[DFT-HSE06] Zr₂CaTeO₈ [Cmmm], +3% biaxial strain parallel to (001): theoretical smallest direct gap = 4.073 eV, energy relative to the unstrained cell = 22.31 meV/atom, mean in-plane stress, positive in tension = 8.983 GPa
[rVV10] Mo₄S₂Se₅Te [P3m1], at the lattice parameters of Ti₄S₂Se₅Te: density of states within about 0.4 eV of the Fermi level = 0.769 states/eV per atom
[PBEsol+SOC] Ni₂Pt₇ [P3̄1m], under 2.5 GPa pressure: density of states within about 0.2 eV of the Fermi level = 1.641 states/eV per atom, largest spin moment on one atom = 0.750 μB, largest orbital moment on one atom, in size = 0.121 μB
[DFT-r2SCAN] CoIrSrB₂ [I4̄m2]: theoretical band gap = 0.0 eV
[HSE06+BSE] ZnV2O6 [Amm2], at 2 GPa: binding energy of the lowest direct exciton = 1.274 eV, energy of the lowest bright exciton = 2.261 eV
[DFT-r2SCAN] ruthenium metal (Ru), -1.5% uniaxial deformation along [0001]: lattice constant a = 2.712 Å, lattice constant c = 4.205 Å, density = 12.53 g/cm³, mean distance to the nearest neighbour = 2.621 Å, shortest distance from Ru to its first shell of neighbours = 2.621 Å, longest distance from Ru to its first shell of neighbours = 2.712 Å; vs measured: unstrained Ru (hcp, P63/mmc): a = 2.704, c = 4.281 Å, density = 12.2 g/cm³ (293 K)
[DFT-r2SCAN] Ga₅N₂P₂As [Imm2]: theoretical band gap = 0.9 eV
[DFT-r2SCAN] PtCoW [Imm2], -1% uniaxial deformation along [010]: volume = 14 Å³/atom
[evGW0@r2SCAN] SnIn₂MgAs₄ [I4̄2m], +0.5% biaxial strain parallel to (001): theoretical smallest direct gap = 0.873 eV
[DFT-r2SCAN] TiHfOS [P6₃mc]: volume = 13 Å³/atom
[MS2] Ta3Au [P4/mmm]: volume = 17 Å³/atom; vs measured: Ta3Au (Pm-3n): volume = 17.78 Å³/atom (diffraction)
[r2SCAN+rVV10] NbWSe2Te2 [P3m1]: energy of formation = -0.5 eV/atom
[DFT-PBEsol] wurtzite silicon carbide, -3% uniaxial deformation along [0001]: lowest optical phonon at the zone centre (negative if imaginary) = 251.6 cm⁻¹, mean electronic relative permittivity = 7.057, long-wavelength refractive index (mean over directions) = 2.656, birefringence (extraordinary less ordinary index) = 0.039; vs measured: unstrained SiC (2H, P63mc): refractive index = 2.6686 (at 500 nm); unstrained SiC (P63mc): electronic permittivity = 6.84 (along c, long-wavelength limit of Cauchy fit to measured indices); unstrained SiC (phase not stated): size of the birefringence = 0.043 (visible)
[PBE0-1/3] gamma-triphosphorus pentanitride, under 16 GPa pressure: theoretical band gap = 5.8 eV; vs measured: P3N5 (amorphous): optical gap = 5.1 eV (film, approximate value)
[MN15-L] KNaZn2As2 [P-3m1], on the lattice of KNaZn2P2: theoretical band gap = 1.1 eV
[DFT-HSE06] PbZn₂SeS₃ [Cm]: volume = 24 Å³/atom